Simulation summary

compound & space group & system & method & remark & result & experiment \\
\hline
Rh3PtGa2 & P2/m & ε_biax = +2% in the (001) plane & GGA-PBEsol & - & volume 14 Å³ per atom & - \\
Al4PBiSb2 & P-4m2 & - & GGA-PBEsol & - & θD from elastic constants 283.3 K & - \\
Li2HgSiSSe3 & Cm & - & PET-MAD-S 1.6 (machine-learned potential) & - & VRH shear modulus G 18.09 GPa; E_VRH 46.92 GPa; VRH Poisson's ratio 0.297; isotropic aggregate VP 3.695 km/s; polycrystalline shear wave velocity 1.986 km/s; θD from elastic constants 231.6 K & - \\
InGa5As6 & P3m1 & - & HSE & - & calculated lowest direct band-gap energy E_dir 0.837 eV; hole effective mass (harmonic mean over directions) 0.162 m_e & - \\
TlInCl3 & R3 & ε_biax = +0.75% in the (0001) plane & GGA-PBEsol & - & volume 31 Å³ per atom & - \\
Ru & - & - & r²SCAN & - & volume 14 Å³ per atom & volume 13.55 Å³/atom (diffraction) \\
Sc4NbTe4 & C2/m & at the lattice parameters of Sc4SbTe4 & r²SCAN & - & average nearest-neighbour interatomic distance 2.818 Å; average Nb-site bond length (6 nearest neighbors) 2.912 Å & - \\
NbMoPt6Zn4 & I4/mmm & - & PET-MAD-S 1.6 (machine-learned potential) & - & VRH shear modulus G 74.74 GPa; E_VRH 197.1 GPa; max. Γ phonon freq. (computed cell) 219.0 1/cm; MoPt3Zn2–NbPt3Zn2 mixing energy (P4/mmm endmembers as reference) -5.901 meV atom⁻¹; VRH Poisson's ratio 0.319; isotropic aggregate VP 4.293 km/s & - \\
GeBi4Te7 & P-3m1 & uniaxially strained by -2.4% along [11-20] & evGW0@PBEsol & - & calculated lowest direct band-gap energy E_dir 0.780 eV & unstrained GeBi4Te7 (P-3m1): band gap 0.21 eV (powder, temperature dependence of resistivity in the intrinsic region) \\
ZrTiO4 & C2 & ε_biax = +1.5% in the (001) plane & PET-MAD-S 1.6 (machine-learned potential) & - & strain energy 3.855 meV atom⁻¹; mean in-plane stress σ∥ (positive = tensile) 3.105 GPa & - \\
BeZn3Se4 & P3m1 & - & PET-OMAD-S+D3(BJ) (machine-learned potential) & - & Tr(κL)/3 at 300 K 15.08 W/m-K; phonon thermal conductivity κph in the plane normal to c at 300 K 16.54 W/m-K; κL,c(300 K) 12.16 W/m-K; orientation-averaged phonon thermal conductivity at 300 K for isotopically pure material 15.96 W/m-K & - \\
Pb3SnSe3Te & R3m & - & r2SCAN+rVV10 & - & enthalpy of formation -0.6 eV atom⁻¹ & - \\
Mg2HgZn2S5 & R3m & - & PET-OMat-S (machine-learned potential) & - & enthalpy of formation -0.9 eV atom⁻¹ & - \\
CaF2 & Fm-3m & - & GGA-PBEsol & - & VRH shear modulus G 42.23 GPa; E_VRH 109.0 GPa; stiffness matrix element C11 166.9 GPa; stiffness matrix element C12 47.08 GPa; stiffness matrix element C44 33.32 GPa & shear modulus 42.4 GPa (fluorite, 298 K, Voigt-Reuss-Hill average), Young's modulus 108 GPa (polycrystal), C11 164 GPa (single crystal, 300 K), C12 43.98 GPa (single crystal, 298 K), C44 33.9 GPa (fluorite, single crystal, 298 K) \\
ferroelectric NaNO2 & - & - & r²SCAN & - & volume 13 Å³ per atom & volume 13.00 Å³/atom (30 K, diffraction) \\
Ag & - & (111)-plane biaxial strain: +3%, cell clamped out of plane & LAK & - & DOS near EF (about ±0.2 eV) 0.281 states/eV per atom; mean Fermi speed 14.42 10⁵ m/s; direction-averaged Drude plasma frequency 8.762 eV; ħω_p,ab 8.746 eV; Drude plasma energy ħω_p along the c axis 8.794 eV; ρ × λ (directional average) 9.443 10⁻¹⁶ Ω m² & unstrained Ag (Fm-3m): plasma energy 9.2 eV (Drude plasma energy), plasma energy 9 eV, plasma energy 9.2 eV (Drude fit with constant interband permittivity) \\
W3NbSi8 & P4/mmm & - & HLE17 & - & DOS near EF (about ±0.4 eV) 0.207 states/eV per atom & - \\
CrFe4Pd & F-43m & - & GGA-PBEsol & doubtful & lowest ω_opt(Γ) (< 0 if imaginary) 135.3 1/cm & - \\
Co5Al4Ge & P4/mmm & uniaxially strained by +0.5% along [001] & MACE-MPA-0 (machine-learned potential) & - & lowest ω_opt(Γ) (< 0 if imaginary) 92.40 1/cm & - \\
AuGaSSe & I212121 & at the lattice parameters of AgGaSSe & HISS & - & calculated electronic band gap 1.2 eV & - \\
TiRhPdAg & Pmmm & at the lattice parameters of ZrRhPdAg & PET-MAD-S 1.6 (machine-learned potential) & - & lowest ω_opt(Γ) (< 0 if imaginary) -66.78 1/cm & - \\
PdGa & Pnma & - & HSE & - & lowest ω_opt(Γ) (< 0 if imaginary) 60.39 1/cm & - \\
stannite Cu2ZnGeTe4 & - & -4.5% [110] uniaxial strain, lateral dimensions fixed & HISS & - & calculated electronic band gap 0.5 eV & - \\
Sc3Al2N5 & R-3m & ε_biax = +2% in the (0001) plane & SCAN0 & - & calculated electronic band gap 2.6 eV & - \\